Simulation summary

Sc3P2Se (Immm), cell parameters taken from Sc3As2Se; PBEsol; lowest optical phonon at the zone centre (negative if imaginary): 120.0 cm⁻¹
bismuth monotelluride (Fm-3m); SCAN; volume: 33.2 Å³ per atom; vs experiment: volume 33.85 Å³/atom (diffraction)
magnesium telluride (F-43m), ε_[110] = +1%, uniaxial; GLLB-SC; theoretical band gap: 4.43 eV; vs experiment: unstrained MgTe (zincblende, F-43m): band gap 3.4 eV (direct, low temperature)
Cu2B2STe2Se (C2); PBEsol (remark: without LO-TO splitting); highest zone-center phonon: 600 cm⁻¹
K2MgC2O6 (R-3m); optB88-vdW; formation energy: -2.15 eV per atom
ZnAgAu2 (P4/mmm); PET-MAD-S 1.6 (machine-learned potential); bulk modulus: 106 GPa
Pd3CuZn2 (P4/mmm); PBEsol (remark: without LO-TO splitting); highest zone-center phonon: 217 cm⁻¹
ordered Mg0.5Zn0.5Hf0.25Zr1.75 (I4mm); PBEsol; theoretical band gap: 0.00 eV
Be2Cd3SeS4 (Cm); PET-MAD-S 1.6 (machine-learned potential); formation energy: -0.90 eV per atom
SbGa2NAs2 (Imm2); r²SCAN; density: 5.659 g/cm³; mean distance to the nearest neighbour: 2.282 Å; lattice constant a: 3.694 Å; lattice constant b: 4.119 Å; lattice constant c: 16.40 Å; mean distance from the Sb site to its 2 nearest neighbours: 2.251 Å
Ru3NbSi4 (R3); MACE-MPA-0 (machine-learned potential); formation energy: -0.61 eV per atom
InAgCuTlCl6 (R3); PBEsol; electron effective mass: 0.50 electron masses
Ge2As2S5 (P-3m1); LDA (VWN); electron effective mass: 0.27 electron masses
ordered Mg0.5Cd0.5SiAs2 (I-4), ε_[110] = +1.2%, uniaxial; mTASK; theoretical band gap: 2.33 eV
Ni4AuCuSn2 (Amm2); r²SCAN; phonon-limited resistivity at 300 K: 14.4 μΩ cm
Al3AsSb2 (P3m1); MS-PBEl; hole mass (harmonic mean over directions): 0.222 m_e
CaLi4N2 (I4_1/amd); PBEsol; density: 1.800 g/cm³; mean distance to the nearest neighbour: 2.017 Å; lattice constant a: 3.738 Å; lattice constant c: 25.31 Å; mean distance from the Ca site to its 6 nearest neighbours: 2.524 Å
ZrSeTe (C2/m), ε_[100] = +1.6%, uniaxial; r2SCAN+rVV10; density of states within about 0.2 eV of the Fermi level: 0.087 states/eV per atom; energy relative to the unstrained cell: 0.687 meV/atom; uniaxial stress, positive in tension: 0.446 GPa
AlGeTe2 (R-3m); MACE-MPA-0 (machine-learned potential); elastic constant C44: 43.07 GPa; Poisson's ratio (Hill average): 0.249; longitudinal speed of sound in a polycrystal: 3.927 km/s; transverse speed of sound in a polycrystal: 2.271 km/s; elastic Debye temperature: 253.3 K
K2RbP (Fm-3m); PBEsol; shear modulus (Hill average): 9.44 GPa; Young's modulus (Hill average): 23.99 GPa; elastic constant C11: 24.08 GPa; elastic constant C12: 14.02 GPa; elastic constant C44: 14.38 GPa
cubic trilithium antimonide; PET-OMAD-S (machine-learned potential); formation energy: -0.66 eV per atom
SiO2 (I41/amd), on the lattice of GeO2; LC-ωPBE; theoretical smallest direct gap: 11.93 eV; vs experiment: unstrained SiO2 (P42/mnm): optical gap 8.75 eV (single crystal, 290 K, optical absorption threshold)
Al3P2As (Imm2), -1.6% biaxial strain in the (001) plane; rMGGAC; theoretical smallest direct gap: 2.264 eV
ordered RbSbS0.5Te0.5Se (P1); PBEsol; volume: 36.3 Å³ per atom